Computed values

1. HfSnS3Se (Cm, No. 8): rev-vdW-DF2 average volume per atom 23.6 Å³/atom
2. Na6CdCl8 (Fm-3m): PBE average volume per atom 24.7 Å³/atom
3. Cd2SeS (Pmn2_1, No. 31), +1% isotropic strain within the (001) plane: revPBE average volume per atom 28.4 Å³/atom
4. Ga3Al2N5 (R3m, No. 160): r²SCAN+D4 average volume per atom 10.9 Å³/atom
5. TaNbC (P3m1, No. 156), +3% strain applied along the [0001] axis: PET-OMAD-S (machine-learned potential) average volume per atom 13.9 Å³/atom
6. Cd2SeTe (P3m1, No. 156), -1.5% isotropic strain within the (11-20) plane: Stillinger-Weber (force field) average volume per atom 30.2 Å³/atom
7. sphalerite (ZnS): LDA average volume per atom 19.0 Å³/atom; vs observed: volume 19.84 Å³/atom (diffraction)
8. Mg4Zn3O7 (R-3m, No. 166), R-3m-ordered, unlike-pair fraction 43%: rigid-ion Morse (force field) average volume per atom 9.3 Å³/atom
9. CoAuGa2Al2 (R-3m, No. 166): r²SCAN average volume per atom 16.6 Å³/atom
10. BaAl2TiO6 (P4/mmm, No. 123): PW91 average volume per atom 10.6 Å³/atom
11. CsW3O9 (P6/mmm, No. 191), external pressure of 2.5 GPa: PET-OMat-S (machine-learned potential) average volume per atom 14.5 Å³/atom
12. Al (I4/mmm): CHGNet 0.3.0 (machine-learned potential) average volume per atom 18.6 Å³/atom; vs observed: Al (Fm-3m): volume 16.41 Å³/atom (diffraction)
13. AgCu2 (P-3m1): EAM (force field) average volume per atom 14.1 Å³/atom
14. Cu3F2Br4 (I4/mmm, No. 139): PBE average volume per atom 23.4 Å³/atom
15. Ge2SiC (P3m1): r²SCAN average volume per atom 17.8 Å³/atom
16. FePdPt2 (P4/mmm, No. 123): PET-OMat-S (machine-learned potential) (remark: not the ground state) average volume per atom 14.8 Å³/atom